Computed values

Crystal; Symmetry; experimental value; Method; Remark; Result
Fe2GeO4; I41/a; Fe2GeO4 (spinel, Fd-3m): optical gap = 2.3 eV (single crystal, approximate, optical absorption edge); HSE; -; calculated least direct gap 2.15 eV
CuO3V; Im-3; -; HSE; -; calculated least direct gap 1.02 eV
SrNi(CN)4·5H2O; C2/m; -; HSE; -; "calculated least direct gap 3.77 eV; calculated band gap with spin-orbit coupling 3.76 eV"
CsRb2Mg2Cl7; I4/mmm; -; r2SCAN+rVV10; -; calculated least direct gap 5.70 eV
18H-CSi; -; "CSi (3C, F-43m): smallest direct gap = 6.0 eV (298 K); CSi (4H polytype, P63mc): band gap = 3.26 eV"; HSE; -; "calculated least direct gap 4.12 eV; calculated band gap with spin-orbit coupling 2.89 eV"
HMgSe; C2/m; -; HSE; -; "calculated least direct gap 4.20 eV; calculated band gap with spin-orbit coupling 4.12 eV"
C16H14Cu2I2N4S2; P21/c; -; HSE; -; "calculated least direct gap 2.52 eV; calculated band gap with spin-orbit coupling 2.46 eV; calculated least direct gap with spin-orbit coupling 2.46 eV"
Na2PbPuSe4; P2/m; -; HSE; -; calculated least direct gap 0.79 eV
BrI3U; Cmcm; -; HSE; -; calculated least direct gap 2.66 eV
NiOsSb2Ti2; I-42d; -; HSE; -; "calculated least direct gap 1.00 eV; calculated band gap with spin-orbit coupling 0.79 eV; calculated least direct gap with spin-orbit coupling 0.94 eV"
cristobalite-type BPO4; I-4; -; HSE; -; "calculated least direct gap 9.75 eV; calculated band gap with spin-orbit coupling 9.52 eV"
CsScCrCl6; C2; -; r2SCAN+U+rVV10; -; calculated least direct gap 1.66 eV
ordered Rb0.5Na0.5AgSe; P-3m1; -; HSE; -; "calculated least direct gap 1.02 eV; calculated band gap with spin-orbit coupling 0.99 eV"
F6MgSnV; P-31c; -; HSE; -; "calculated least direct gap 3.18 eV; calculated band gap with spin-orbit coupling 3.05 eV"
Al4Ca3O10Zn; Pca21; -; HSE; -; "calculated least direct gap 5.38 eV; calculated band gap with spin-orbit coupling 5.38 eV"
Li4O5Ru; C2/c; -; HSE; -; calculated least direct gap 2.71 eV
Cl6CoPt; C2/c; -; HSE; -; "calculated least direct gap 3.17 eV; calculated band gap with spin-orbit coupling 3.14 eV"
MnMoSe4; Cm; -; HSE; -; calculated least direct gap 0.25 eV
Sm(HSeO3)(SeO3)·2H2O; P212121; -; HSE; 4f levels left out; calculated least direct gap 6.04 eV
ordered Mg0.5Cd0.5Se0.5S0.5; P3m1; -; HSE; -; "calculated least direct gap 2.77 eV; calculated band gap with spin-orbit coupling 2.71 eV"
NiS3U; Pnma; -; HSE; -; calculated least direct gap 1.16 eV
Br6KYZn; P-31c; -; HSE; -; "calculated least direct gap 4.76 eV; calculated band gap with spin-orbit coupling 4.60 eV; calculated least direct gap with spin-orbit coupling 4.60 eV"
C12H12Cl4N2O2Pu; P-1; -; HSE; -; calculated least direct gap 2.56 eV
NaVO2(IO3)2·H2O; P21; -; HSE; -; "calculated least direct gap 4.50 eV; calculated band gap with spin-orbit coupling 4.40 eV; calculated least direct gap with spin-orbit coupling 4.48 eV"